First-principles data

TlCu2S2 (I4/mmm)
functional: r²SCAN
mean atomic volume: 19.3 Å3/atom
experimental value: volume 19.09 Å³/atom (diffraction)

Mg7CdTa4O18 (P3)
functional: HSE
calculated smallest direct gap: 5.47 eV

AlWO4 (C2/m)
functional: r²SCAN+D4
calculated Kane parameter Ep for the transition across the lowest direct bandgap: 0.00 eV

SrAcPt2P2 (P21)
functional: r²SCAN
net spin moment: 0.00 μB/atom

CsRbP2S6 (Imm2)
functional: HSE
calculated smallest direct gap: 3.01 eV
D_calc: 2.48 g/cm3
formation energy with respect to competing phases: 2 meV per atom

Pb2WO5 (C2/m)
functional: r²SCAN
mean atomic volume: 17.6 Å3/atom

KAuS2 (C2/m), gap: HSE06, wavelength: 589, thickness: 500
functional: an independent-particle absorption spectrum with spin-orbit coupling (r²SCAN, with HSE06's shift)
calculated absorption onset offset E_onset − Eg including SOC: 0.99 eV
n(589 nm) with SOC: 2.66
birefringence Δn at 589 nm including spin-orbit coupling: 1.406

NaLiRe2N4 (P-3m1)
functional: r²SCAN
mean atomic volume: 9.8 Å3/atom

LaRh2Sb2 (P4/nmm), element: La
functional: a learned potential, harmonic, on a structure that the potential relaxed and DFT didn't
MLIP-predicted lowest ω_opt(Γ) (< 0 if imaginary): 61 cm⁻¹
MLIP highest zone-center phonon frequency without the non-analytical correction: 246 cm⁻¹
minimum phonon frequency over cell-doubling q-points with a machine-learned interatomic potential (negative values denote imaginary frequencies): 33 cm⁻¹
largest imaginary phonon frequency from a machine-learning potential (given as negative, 0 if none): 0 cm⁻¹
maximum phonon frequency (machine-learning potential): 247 cm⁻¹
average phonon frequency from a machine-learning interatomic potential: 138 cm⁻¹

SbBr3 (Pnma)
functional: r²SCAN+rVV10
formation energy: -0.66 eV/atom
experimental value: SbBr3 (orthorhombic): formation enthalpy -259.4 kJ/mol, or -0.6721 eV/atom (298 K)

CsAu(OH)2 (P1)
functional: r²SCAN
calculated band gap: 3.66 eV

KBaCu2Sb2 (P-3m1)
functional: r²SCAN
phonon-limited resistivity at 300 K along the most conductive direction (r2SCAN): 13.74 micro-ohm cm
ratio of the largest to the smallest principal resistivity calculated with r2SCAN: 1579.14
phonon contribution to the resistivity at 77 K (Ziman formula, r2SCAN meta-GGA): 3.68 micro-ohm cm
phonon-limited temperature coefficient of resistivity α (r2SCAN, 300 K): 0.354 % per K
Drude relaxation time at 300 K (r2SCAN): 22.0 fs
r2SCAN plasma frequency: 3.28 eV

VSiB (I41/amd)
functional: r²SCAN
D_calc: 5.01 g/cm3
formation energy with respect to competing phases: 28 meV per atom
E_coh: 5.78 eV/atom
total DOS at the Fermi energy: 0.25 per eV per atom

Au2ScInS4 (P2/m), temperature: 300
functional: Boltzmann equation in PET-MAD (on a structure that the potential relaxed and DFT didn't)
average lattice thermal conductivity at 300 K from the Boltzmann transport equation with a machine-learned potential: 7.00 W/m·K
lattice thermal conductivity along the most conductive direction at 300 K from the Boltzmann transport equation with a machine-learned potential: 11.40 W/m·K
smallest principal value of the MLIP-based BTE lattice thermal conductivity tensor at 300 K: 4.20 W/m·K
κph anisotropy ratio (max/min, 300 K, MLFF + BTE): 2.70
κL,avg (300 K, isotopically pure, BTE, MLIP): 7.00 W/m·K
mean relative phonon linewidth at 300 K (BTE, machine-learning potential): 2.0 %

NaH (P63/mmc)
functional: r²SCAN
D_calc: 1.22 g/cm3
E_coh: 1.96 eV/atom
experimental value: NaH (Fm-3m): cohesive energy 91.7 kcal/mol (atomization energy per formula unit); NaH (rock salt, Fm-3m): density 1.36 g/cm³ (X-ray density)

ilmenite FeTiO3
functional: r²SCAN
maximum local moment m_max: 3.51 μ_B
saturation magnetization: 0.91 T
energetic preference for ferromagnetism over the lowest-lying alternative ordering: 24 meV per magnetic atom
experimental value: ordered moment 4 μB (for Fe, approximate, neutron diffraction)

CsInH4 (R3m)
functional: r²SCAN
D_calc: 3.07 g/cm3
formation energy with respect to competing phases: 49 meV per atom
E_coh: 2.20 eV/atom

Hg2As2O7 (C2/c)
functional: r²SCAN
net spin moment: 0.00 μB/atom

Tl2IBr (Fm-3m)
functional: HSE06+D3
formation energy: -0.77 eV/atom

Rb3HfSbS2 (Cm)
functional: r²SCAN+rVV10
formation energy: -1.14 eV/atom

AgPS3 (C2/m)
functional: r²SCAN+D4
mean atomic volume: 21.2 Å3/atom
experimental value: volume 21.13 Å³/atom (diffraction)

Zr6PtSb2 (P-62m)
functional: r²SCAN
net spin moment: 0.00 μB/atom

Li2MgBi (Fm-3m)
functional: r²SCAN
net spin moment: 0.00 μB/atom

NaTlSe (P4/nmm)
functional: r²SCAN
high-frequency dielectric constant: 7.41
minimum optical phonon frequency at q = 0: 38 cm⁻¹
frequency of the highest optical mode at the Γ point (LO–TO splitting included): 209 cm⁻¹
average frequency of the IR-active modes: 49 cm⁻¹

Cs2ThCl6 (P-3m1)
functional: r²SCAN+rVV10
maximum zone-center phonon frequency without the nonanalytic correction: 307 cm⁻¹
Raman shift of the strongest line from 120 to 400 cm⁻¹: 307 cm⁻¹
Raman efficiency of the most intense line between 120 and 400 cm⁻¹: 82.2 10⁻⁹ per cm and steradian
Raman efficiency summed over all non-longitudinal modes between 120 and 400 cm⁻¹: 150.0 10⁻⁹ per cm and steradian
peak area of the strongest Raman mode in the 120–400 cm⁻¹ region normalized to the area of the entire spectrum: 25 %

Cr2Se2S (C2/m)
functional: HSE
calculated smallest direct gap: 0.68 eV

RbIBrCl (Pnma)
functional: r²SCAN+rVV10
mean atomic volume: 34.0 Å3/atom

BaSiB2O6 (P1)
functional: r²SCAN
mean atomic volume: 11.0 Å3/atom

Mn2SbTe (P-6m2)
functional: r²SCAN
formation energy: -0.31 eV/atom

NiBi6Br (Cm)
functional: r²SCAN
mean atomic volume: 32.7 Å3/atom

RuAsP (P2/m)
functional: r²SCAN
electron density-of-states effective mass: 1.41 m₀
m*e along the lightest axis: 0.44 m₀
maximum directional electron effective mass: 1.98 m₀
energy separation to the next conduction band at the CBM: 0.64 eV
hole density-of-states effective mass: 0.45 m₀
lowest hole effective mass in any crystal direction: 0.18 m₀

Cs2SrCdBr6 (I4/m)
functional: r²SCAN+rVV10
maximum zone-center phonon frequency without the nonanalytic correction: 175 cm⁻¹
scattering efficiency S of the strongest band at Raman shifts above 50 cm⁻¹: 21.0 10⁻⁹ per cm and steradian
combined scattering efficiency of all Raman peaks above 50 cm⁻¹ (longitudinal optical phonons omitted): 64.4 10⁻⁹ per cm and steradian
integrated intensity of the strongest Raman peak relative to the total above 50 cm⁻¹ (LO modes excluded): 33 %